Q: What does HSE06 hybrid DFT give for tetragonal AlGaPd2Sr in I-4m2?
A: The E_form is -0.79 eV atom⁻¹.

Q: What does r2SCAN meta-GGA give for SrAl2Te4 in Cccm?
A: The E_form is -1.02 eV atom⁻¹.

Q: What does DFT (PBEsol) give for orthorhombic AuBr2Cl2K2 in Cmmm (-0.5% isotropic strain within the (001) plane)?
A: The computed bandgap energy is 0.00 eV.

Task: estimate the HSE12 result for trigonal PtS2Se2Ti in P-3m1 (in the HfPtS2Se2 lattice).
Answer: computed minimum direct band gap 0.802 eV

Task: estimate the B3LYP result for In2AlAs3 in Imm2 (on the lattice of In2AlP3).
Answer: computed minimum direct band gap 2.040 eV

Q: What does HSE12s give for Zr2MoAu in Fm-3m?
A: The density of states within about 0.2 eV of the Fermi energy is 0.749 states/eV per atom and the mean carrier speed at the Fermi energy is 3.993 10⁵ m/s.

Task: estimate the MS-PBEl result for A15 trivanadium silicide.
Answer: average volume per atom 12.9 Å³/atom
Experimentally, it has a volume of 13.24 Å³/atom (diffraction).

Task: estimate the DFT (PBEsol) result for IrPTe in P213.
Answer: E_form -0.55 eV atom⁻¹